Computed values

PBEsol + Boltzmann transport with a constant mean free path run on tetragonal MgLu2Ge2 (#127), after r2SCAN structural relaxation (remark: the same calculation in r2SCAN missed its lab check) finished: effective carrier density derived from the magnitude of the averaged Hall coefficient at 295 K = 1.39 ×10²² cm⁻³, carrier Hall mobility normalised to a mean free path of 1 nm at 295 K = 1.53 cm2/V·s
LDA on r2SCAN+rVV10 geometries run on O-bound H⁺ at the 180° DW on (010) in o-Hf0.5Zr0.5O2 (Pca2_1), X2^- mode changes sign across the DW, polar layers unshifted (locally Pbca), [001] layered cation ordering, q = +1, O_3c site at (0.25, 0.75, 0.25) in the nonpolar reference cell, 1 defect/53 Å² of DW, DW motion by O shifts across the cation plane (remark: not checked against measurements; uncorrected for its images' field, which can attract the wall) finished: ΔE‡ of the domain-wall step through the defect, easier direction = 0.730 eV, energy barrier for the domain wall to step through the defect in the harder direction = 0.775 eV, maximum cumulative energy rise as the domain wall passes the defect, easier direction = 0.846 eV, overall migration barrier of the domain wall past the defect in the harder direction = 0.863 eV
transition-state theory on r2SCAN+rVV10 run on Ru(0001)-(2×2)-O (0.25 ML, hcp sites), aniline adsorbed, lateral cell area: 1.01 nm² (remark: not checked against measurements) finished: activation energy of non-dissociative desorption at 250 °C (Arrhenius) = 1.65 eV, log10 of the pre-exponential factor for molecular desorption in s⁻¹ at 250 °C = 17.9, log10 of the rate constant for non-dissociative desorption in s⁻¹ at 150 °C = -1.8, log10 of the rate constant for non-dissociative desorption in s⁻¹ at 250 °C = 2.0, log10 of the rate constant for non-dissociative desorption in s⁻¹ at 350 °C = 4.5, log10 of the rate constant for non-dissociative desorption in s⁻¹ at 450 °C = 6.3
harmonic transition-state theory on r2SCAN+rVV10//rev-vdW-DF2 run on elementary step cyclo[C(CH3)(SiH3)CHCHCHCH]* → C5H4Me* + SiH3* on the silicon-terminated PtSi(011) surface (cell with b < a < c) (remark: the same calculation in rev-vdW-DF2 missed its lab check on barriers) finished: log10(kf/s⁻¹) at 200 °C = -0.3, log10(kf/s⁻¹) at 300 °C = 1.9, log10(kf/s⁻¹) at 400 °C = 3.5, log10 of the reverse rate constant in s⁻¹ at 300 °C, per site at unit coverages = -5.5, log10 of the reaction probability per incident gas molecule at 300 °C = 0.0
HSE06+D3(BJ)//r2SCAN+rVV10 run on 2-atom Mo cluster on CH3-terminated Si(111), with one CH3 per top-layer Si atom, non-reacted adsorption configuration (remark: the same calculation in r2SCAN+rVV10 missed its lab check; rests on an intact structure that is metastable against reacting with the surface) finished: energy of the heaped or upright form less the flat-lying form = 0.11 eV
rev-vdW-DF2 on r2SCAN+rVV10 geometries run on a-C:H with a hydrogen content of 36 at.% (simulation cell C96H54), one NO molecule, lowest-energy site in one cell, centered 2.84 Å from the nearest atom of the pristine glass, shortest contact N–H 2.58 Å (remark: not checked against measurements; the glass is a bond-switching model; the search can miss sites where the gas takes an electron or reacts) finished: gas insertion energy E_ins (w.r.t. the free gas, negative for binding) = -0.42 eV
r2SCAN+rVV10 run on short-circuited Pt/BaTiO3/Pt heterostructure (tetragonal P4mm film, all layers (001)-oriented), 17 cation planes thick, ending in BaO, at -2% biaxial strain, fcc Pt strained to fit the film, abrupt single-domain model, planes counted from the interface that the polarization points away from (remark: not checked against measurements) finished: N(EF) in cation plane 13 = 1.2e-06 per eV per cation, N(EF) in cation plane 14 = 0.00032 per eV per cation, N(EF) in cation plane 15 = 0.00012 per eV per cation, N(EF) in cation plane 16 = 0.0058 per eV per cation, N(EF) in cation plane 17 = 0.019 per eV per cation
RPBE on rescaled r2SCAN geometries run on cubic AlNi (#221), unsupported (100) film with a thickness of 0.72 nm, made, 5 atomic planes, Al termination on each side, ordered F adsorption on the top surface at 6.1 atoms nm⁻² finished: DOS(EF) normalised by the number of atoms in the conductor = 0.458 states/(eV atom)
r2SCAN+rVV10 run on Na single atom + V_Te(top) + V_Te(bottom), same column, in free-standing 1H-MoTe2 monolayer (remark: not checked against measurements) finished: through-sheet diffusion barrier from where the atom lands = 1.73 eV
r2SCAN meta-GGA run on orthorhombic In3Au3Sr (#59), lattice parameters a < b < c finished: unit-cell parameter a = 4.568 Å, lattice constant b = 7.847 Å, c-axis length = 9.171 Å; vs experiment: a = 4.553 Å (X-ray diffraction, on the paper's own axes)
HSE06 ΔSCF on r2SCAN+rVV10 geometries run on pristine am-InGaZnO4 surface, Cl atom (bonded to Ta; Cl-Ta 2.32 Å) of intact adsorbed TaCl5, surface concentration Γ = 0.86 nm⁻² (remark: not checked against measurements; one small patch, and a learned potential made the glass; partly dissociated, with a bond stretched by over 18%; a bond of the surface opens) finished: EB(Cl 2p3/2) − EB(Cl 2p3/2 of gaseous TaCl5, site bonded to Ta at 2.27 Å) = -1.68 eV
r2SCAN+rVV10 on rescaled rev-vdW-DF2 geometries run on N in place of one Co atom 0.1 Å below the Co/Si-terminated CoSi(100) surface, N relaxes off the site (remark: the same calculation in rev-vdW-DF2 missed its lab check on pure metals; the slab may have a lower magnetic state) finished: impurity segregation energy, E(this site) − E(same site type 4.3 Å deep) = -3.17 eV
transition-state theory on ωB97M-V//r2SCAN+rVV10 run on NH2/NH-terminated amorphous Si3N4 (4.3 NH2/nm², 4.3 NH/nm²), reaction [C5H9O2]* + HfCp(NMe2)3 → NMe2* + [C5H9O2]Hf(C5H5)(NMe2)2 (HfCp(NMe2)3 = (cyclopentadienyl)tris(dimethylamido)hafnium) at a full inhibitor layer of pivalic acid (bound by tBuCOOH + NH2* → C5H9O2* + NH3; 3.4 per nm²), less one molecule per cell,, 1.16 nm² periodic slab, gas held at 10 Pa (remark: not checked against measurements; from a constrained structure, not a true saddle; its edge-sharing tetrahedra may be unusually reactive; one patch of a glass that a learned potential made; the slab has a lower form; with estimated vibrations) finished: log10 of the surface reaction rate constant relative to the adsorbed state, k in s⁻¹, T = 250 °C = -29.1
r2SCAN meta-GGA run on Σ13 (431)[-111] symmetric tilt grain boundary in bcc Nb (remark: this method missed its lab check) finished: γGB = 1.034 J m-2, excess volume per area, ΔV/A = 0.09 Å
rev-vdW-DF2 run on vacancy of W in free-standing monolayer WSe2 (2H) under 2% biaxial compression (remark: not checked against measurements) finished: E_f(q = 0), μ_W = μ(bcc W) = 5.20 eV, neutral defect formation energy (W-rich) = 5.20 eV, neutral defect formation energy (Se-rich) = 3.75 eV
r2SCAN meta-GGA run on amorphous Ga-Zn-O with Ga:Zn = 1:2, Zn atom (bonded to 4 O; 3.98 Å from the defect) at interstitial H (charge -1; as a hydroxyl; nearest metals Ga at 2.3 Å, Zn at 2.4 Å, Ga at 2.7 Å, Ga at 2.8 Å and Zn at 2.9 Å) (remark: such values missed their lab check; a learned potential made the glass; metals trap two of the electrons, and in HSE06 such forms are almost never as stable as charge +1) finished: ⁶⁷Zn quadrupole coupling constant (C_Q) = 16.1 MHz, asymmetry ηQ of the quadrupole coupling tensor = 0.53
r2SCAN+rVV10 run on a 6-atom Sb cluster on graphene, lowest flat-lying form (remark: the flat form isn't level) finished: shortest Sb-Sb internuclear distance in the cluster = 2.66 Å, min. distance to a surface carbon atom = 3.59 Å, qB(cluster) = 0.06 e, net spin magnetisation of the cluster by Hirshfeld partitioning = 0.0 μB, adhesion energy from a single-point free-cluster reference at the supported geometry (positive if bound) = 0.84 eV
PBE0-D3(BJ)//ωB97X-D3(BJ) run on gas-phase reaction Si(OCH3)3(CH2CH2CH3) + Si(O)(OSiH3)2 → Si(OCH3)(OSiH3)2(OSi(OCH3)2(CH2CH2CH3)), second reactant: a molecular model of a silanone, which is an Si=O; surface modeled: silica (remark: not checked against measurements) finished: ΔHr(T = 298 K) = -338.4 kJ mol⁻¹
PBE0-D3(BJ)//ωB97X-D3(BJ) run on gaseous RuBr4, name: ruthenium tetrabromide finished: ΔE_elec(triplet − singlet) = 0.22 eV, singlet–quintet electronic energy gap (E_quintet − E_singlet) = 0.11 eV
r2SCAN-D4//ωB97X-D3(BJ) run on dissociative electron attachment to gas-phase Fe(OH)2 producing Fe(OH)⁻ and OH (remark: not checked against measurements) finished: reaction threshold energy from thermochemistry at 0 K = 3.33 eV
DD-RSH-CAM run on beta-Ga2O3 (#12), Sb_Ga center, 4i lattice site, nearest-neighbour shell of 6 O atoms, mean separation 2.00 Å finished: r_min(Sb–O), charge state q = +2 = 1.95 Å, off-centre displacement of the Sb atom at charge +2 = 0.04 Å, r_min(Sb–O), charge state q = 0 = 2.18 Å, off-centre displacement of the Sb atom at charge 0 = 0.10 Å
rev-vdW-DF2 run on scission of surface-bound CH2CNCH2 into surface-bound CH2N and CH2C on the Al termination of θ-CuAl2(001) (remark: not checked against measurements; the surface itself rearranges) finished: reaction energy with each species adsorbed separately = 0.06 eV
CCSD(T)//ωB97X-D3(BJ) run on the gas-phase dissociative ionization e⁻ + Mo(NH3) → Mo⁺ + NH3 + 2 e⁻ (remark: not checked against measurements; a ground state's spin is unsure) finished: reaction threshold energy from thermochemistry at 0 K = 7.31 eV
rev-vdW-DF2//r2SCAN+rVV10 run on adsorbate-free Si(001)-2×1 with one Sb atom on the nearest crystallographically similar top site not bonded to the site, reaction SiH3CH3(g) → SiH2CH3* + H* (dissociative adsorption) at the two atoms of one dimer (bare Si and bare Si), 2.36 nm² slab cell (remark: r2SCAN+rVV10 missed its lab check on barriers) finished: activation barrier relative to the adsorbed state = 0.32 eV, ΔE‡ measured from the infinitely separated reactants = -0.16 eV, reverse barrier height Eb,rev = 2.04 eV